Within r²SCAN, bismuthinite (Bi2S3) [Pnma] is found to have an average volume per atom of 26.1 Å3/atom. Experiment gives Bi2S3 (Pnma) a volume of 25.35 Å³/atom (diffraction).
trigonal CsPtIr2Te6 [P-31m, #162] was studied in r2SCAN+rVV10, where its average volume per atom equals 36.1 Å3/atom.
CrV2O4 [I41/amd] was studied in r²SCAN, where its E_f equals -2.37 eV per atom.
The (101) surface of FeNi2 [Immm] (slab: large) was studied in r²SCAN, where its r2SCAN-calculated oxygen adsorption energy ΔE_O equals -0.33 eV.
Within r²SCAN, cubic Ga4As3P [P-43m, #215] is found to have a ρ of 5.02 g cm⁻³, an energy above the lowest-energy combination of other phases of 5 meV/atom and a cohesive energy of the solid of 3.38 eV per atom.
monoclinic Li2MgSnSe4 [Pc, #7] was studied in HSE, where its calculated Eg^dir equals 2.88 eV and its bandgap calculated with spin–orbit coupling (SOC) equals 2.74 eV. As measured, Li2MgSnSe4 (orthorhombic diamond-like, Pmn21) has a band gap of 2.62 eV (powder, 300 K, UV-vis-NIR diffuse reflectance).
Within r²SCAN, tetragonal ZrSiSb [P4/nmm, #129] is found to have a B0 of 112 GPa.
Within r2SCAN+rVV10, CdIn2GeN4 [I-42m] is found to have a ρ of 6.88 g cm⁻³, an energy above the lowest-energy combination of other phases of 12 meV/atom and a cohesive energy of the solid of 3.88 eV per atom.
trigonal Pr2CI2 [P-3m1, #164] was studied in rev-vdW-DF2 (remark: 4f moments left out), where its magnetic moment per atom equals 0.00 μB per atom.
tetragonal LiCuAl2S4 [P-4m2, #115] was studied in HSE, where its E_f equals -1.19 eV per atom.
orthorhombic gallium monofluoride (GaF) [Pbcm, #57] was studied in r²SCAN, where its average volume per atom equals 17.2 Å3/atom.
Mn7(As3O6)2(OH)8 [R-3] was studied in r2SCAN+U+rVV10, where its modulus of rigidity (G) equals 15 GPa and its modulus of elasticity equals 38 GPa.
A H interstitial defect (H_i) in monoclinic ZnIr2S4 [C2/m, #12] was studied in a hydrogen-like model (on r2SCAN's band mass) (remark: a hydrogen-like estimate), where its donor ionisation energy (EC − ED) equals 0.01 eV and its trap depth of the deepest defect level, relative to the nearest band edge equals 0.01 eV.
Within r²SCAN, tetragonal Nd2MgPd2 [P4/mbm, #127] is found to have an average volume per atom of 23.9 Å3/atom.
Within HSE, tetragonal tantalum borate (TaBO4) [I4_1/amd, #141] is found to have a calculated energy gap of 5.25 eV.
Within HSE, rhombohedral Sr4NiO6 [R-3c, #167] is found to have a calculated energy gap of 2.90 eV.
Ti4PdZnGa10 [Immm] was studied in r²SCAN, where its modulus of rigidity (G) equals 69 GPa and its modulus of elasticity equals 175 GPa.
rhombohedral Sc2Ru3Si [R-3m, #166] was studied in r²SCAN, where its E_f equals -0.62 eV per atom.
Within r²SCAN, tetragonal Cu2CdHfS4 [P-42m, #111] is found to have an E_f of -0.82 eV per atom.
CuCdAlS3 [Cm] was studied in r2SCANh, where its calculated Eg^dir equals 1.81 eV, its bandgap calculated with spin–orbit coupling (SOC) equals 1.81 eV, its ρ equals 4.05 g cm⁻³ and its energy above the lowest-energy combination of other phases equals 29 meV/atom.
Within GGA-PBEsol, YPtSn [F-43m] is found to have a B0 of 105 GPa.
orthorhombic SrPt3O6 [Immm, #71] was studied in r²SCAN, where its ρ equals 10.83 g cm⁻³, its energy above the lowest-energy combination of other phases equals 140 meV/atom and its cohesive energy of the solid equals 4.65 eV per atom.
Within r2SCAN+rVV10, rhombohedral LuCoScSbI2 [R3m, #160] is found to have a ρ of 6.57 g cm⁻³, an energy above the lowest-energy combination of other phases of 79 meV/atom and a cohesive energy of the solid of 4.26 eV per atom.
Within HSE, orthorhombic Ba3Sr6In2As6Te3 [Aem2, #39] is found to have a calculated energy gap of 1.51 eV.
Within r2SCAN+rVV10, a (0001) slab of trigonal Hf20InC16Sb8 [P-3m1, #164] is found to have a surface energy of 0.17 J m⁻².
Within HSE, trigonal Ti5O(AsO4)6 [P-31c, #163] is found to have an average volume per atom of 16.4 Å3/atom.
Li5Mg2N3 [R3m] was studied in r²SCAN, where its E_f equals -0.54 eV per atom.
Within r2SCAN+rVV10, orthorhombic Rb5Ag42 [Cmmm, #65] is found to have a Wulff-averaged surface energy of 0.25 J m⁻², a largest {hkl} Wulff area fraction of 77 %, a flatness of the Wulff construction of 6.42, a degree of elongation of the equilibrium particle shape of 1.03, a sphericity of the Wulff shape of 0.54 and a formation energy at a particle size of 5 nm of 0.122 eV per atom.
Within r²SCAN, orthorhombic NH4Cd2ClF4 [Pnma, #62] is found to have a B0 of 47 GPa.
tetragonal Cu4Ge [I4/m, #87] was studied in r²SCAN, where its average volume per atom equals 12.1 Å3/atom.
Within r²SCAN, monoclinic CuSO3F [C2/m, #12] is found to have a B0 of 11 GPa.
Within r²SCAN, monoclinic Li2MgAl2S5 [P2_1, #4] is found to have a B0 of 49 GPa.